First-principles data

Compound	Symmetry	Case	Method	Volume per atom [A^3/atom]	experiment
rhombohedral ordered Ga3.5Al0.5NAs3	R3	-	GFN1-xTB (tight binding)	18.8	-
β-lithium phosphate	Pmn2_1	at 3 GPa	DFT-PBEsol	9.3	Li3PO4 (Pmn21) at ambient pressure: volume = 9.72 Å³/atom (diffraction)